Calculated properties

211 MAX phase AlTa2C; r2SCAN+D4 (remark: without LO-TO splitting); highest optical phonon frequency at Γ: 670 cm-1
Rb2CO3 [P21/c]; DFT-LDA; lattice parameter along the a axis: 5.733 Å; b-axis lattice constant: 9.905 Å; c lattice constant: 6.983 Å; β: 99.65 degrees
barium magnesium fluoride BaMgF4 [#36]; revPBE+D3, Reuss's bound, as under hydrostatic pressure; bulk elastic modulus: 52 GPa [expt.: bulk modulus = 60.65 GPa (orthorhombic, 293 K, adiabatic, Hill average of measured single-crystal constants, ultrasonic pulse)]
α-Cd3P2 [P42/nmc]; revPBE+D3; theoretical band gap: 0.16 eV [expt.: band gap = 0.55 eV (tetragonal, low (cryogenic) temperature)]
szomolnokite (FeSO4·H2O) [#15]; r²SCAN; lattice parameter along the a axis: 6.993 Å; b-axis lattice constant: 7.635 Å; c lattice constant: 7.597 Å; β: 115.96 degrees [expt.: a = 7.086, b = 7.55 Å (295 K, synchrotron powder X-ray diffraction, on the paper's own axes)]
Zn2MoO7Te [#4]; BLYP; lattice parameter along the a axis: 5.255 Å; b-axis lattice constant: 8.982 Å; c lattice constant: 7.506 Å; β: 100.77 degrees
Heusler Co2MnSi [Fm-3m]; r2SCAN+D4; enthalpy of formation: -0.52 eV/atom [expt.: formation enthalpy = -169.6 kJ/mol (powder, 298 K, high-temperature direct synthesis calorimetry)]
ThSi2-type BaGe2 [I41/amd]; GGA-PBEsol; lattice parameter along the a axis: 4.718 Å; c lattice constant: 14.604 Å [expt.: a = 4.769, c = 14.737 Å]
inverse Heusler CoFe2Si [#216]; PET-OMATPES (a learned potential that was trained on r2SCAN), at its own relaxed structure and not DFT's; volume: 10.7 Å^3/atom
Tm2CdS4 [Fd-3m]; vdW-DF-cx; lattice parameter along the a axis: 11.050 Å [expt.: a = 11.085 Å (spinel)]
wurtzite GaN; vdW-DF-cx; isotropic shear modulus: 105 GPa; isotropic Young's modulus: 265 GPa; isotropic Poisson's ratio: 0.260; c11: 337 GPa; c12: 125 GPa; c13: 89.6 GPa [expt.: shear modulus = 118 GPa, Young's modulus = 308 GPa (single crystal), Poisson's ratio = 0.23 (wurtzite), C11 = 390 GPa (wurtzite), C12 = 145 GPa (wurtzite, single crystal, bulk), C13 = 106 GPa (wurtzite, single crystal, bulk)]
bismuthinite (Bi2S3); r2SCAN+D3; isotropic shear modulus: 18.8 GPa; isotropic Young's modulus: 47.8 GPa; isotropic Poisson's ratio: 0.275; c11: 42.3 GPa; c12: 21.7 GPa; c13: 18.1 GPa [expt.: Young's modulus = 41.5 GPa]
Y2C electride [R-3m]; PBE+D3; volume: 22.3 Å^3/atom [expt.: volume = 22.71 Å³/atom (diffraction)]
SnZr2C MAX phase; PBE0; volume: 17.8 Å^3/atom
Ba3NiTa2O9 [P-3m1]; r2SCAN+D4, with HSE06's ε∞; ε_s: 24.8 [expt.: static permittivity = 23 (polycrystal, microwave permittivity)]
tetragonal InTlTe2 [#140]; rVV10; enthalpy of formation: -0.34 eV/atom